DFT results

Calculations on a two-dimensional structure of Sn₂GeSe₆ (P3̄1m) (2 monolayers) with PBEsol+D3(BJ) yield a theoretical band gap E_g of 0.29 eV.

Calculations on Ga₃AlP₂As₂ (R3m) with LDA yield a theoretical band gap E_g of 0.99 eV.

With PBE0@PBE, we obtain for the (11-20) surface of Cd2SSe (P3m1) (6.3 Å film) a theoretical band gap E_g of 3.47 eV.

Calculations on Cd2SiO4 (Imma) with HSE06@PBE yield a theoretical band gap E_g of 2.12 eV.

With PBEsol, we obtain for CaFe₂PAs (I4mm) a theoretical band gap E_g of 0.00 eV.

As measured, W0.5Mo0.5Se2 (monolayer, P63/mmc) has an optical gap of 1.63 eV (monolayer, 12 K, photoluminescence). Calculations on a two-dimensional structure of ordered W₀.₅Mo₀.₅Se₂ (Pmma) (layer count 1) with optB88-vdW yield a theoretical band gap E_g of 1.44 eV.

Calculations on the (11-20) surface of CoZnAsBr (R3m) (7.0 Å film) with RPBE yield a theoretical band gap E_g of 0.00 eV.

Calculations on ordered ZnS₀.₈Se₀.₂ (Imm2) with LDA yield a theoretical band gap E_g of 1.57 eV.

With LDA (VWN), we obtain for ordered Ta₀.₇₅Nb₀.₂₅N (C2) a theoretical band gap E_g of 0.45 eV.

Calculations on the (112̄0) surface of ordered Ga₀.₈Al₀.₂P (R3m) (d_slab = 7.7 Å) with AM05 yield a theoretical band gap E_g of 1.16 eV.

Calculations on Pb₂HfZrO₆ (R3m) with PBEsol yield a theoretical band gap E_g of 3.00 eV.

Calculations on Cu₃AgO₂ (R3̄m) with HSE06 yield a theoretical band gap E_g of 1.81 eV.

With PBE, we obtain for the (112̄0) surface of Ga₂NP (P3m1) (d_slab = 7.1 Å) a theoretical band gap E_g of 1.04 eV.

Measurements on Mg3Bi2 (amorphous) find an optical gap of 0.42 eV (film, annealed at 200 K, 40.4 at.% Bi, optical absorption). Calculations on the (112̄0) surface of trigonal Mg₃Bi₂ (d_slab = 9.4 Å) with SCAN (remark: doubtful: the gap is so narrow that the bands may be crossed or inverted) yield a theoretical band gap E_g of 0.12 eV.

With HSEsol, we obtain for a sheet of SnSSe a theoretical band gap E_g of 1.51 eV.

Calculations on a sheet of HfTe2 with HSE06 yield a theoretical band gap E_g of 0.34 eV.

Calculations on ordered AgBr₀.₂₅Cl₀.₇₅ (Pm3̄m) with HSE06 yield a theoretical band gap E_g of 2.14 eV.

With HSE06, we obtain for a two-dimensional structure of ordered W₀.₅Mo₀.₅O₂ a theoretical band gap E_g of 1.76 eV.

As measured, GeS (Pnma) has a band gap of 1.6 eV. Calculations on orthorhombic GeS with HSE06@PBE yield a theoretical band gap E_g of 1.62 eV.

Calculations on the (0001) surface of InCu3O2 (R-3m) (13.1 Å film) with PBE+U+D3(BJ) yield a theoretical band gap E_g of 0.77 eV.

Calculations on ordered Hf₀.₅Zr₀.₅O₂ (C2/m) with optB88-vdW yield a theoretical band gap E_g of 4.03 eV.

Calculations on the (010) surface of Mg2HgZnSe4 (Cm) (6.3 Å film) with PBEsol yield a theoretical band gap E_g of 1.98 eV.

As measured, GeSe (Pnma) has a band gap of 1.08 eV (indirect). With RPBE, we obtain for alpha-GeSe a theoretical band gap E_g of 0.70 eV.

Calculations on MoW2O9 (Cmmm) with LDA yield a theoretical band gap E_g of 0.20 eV.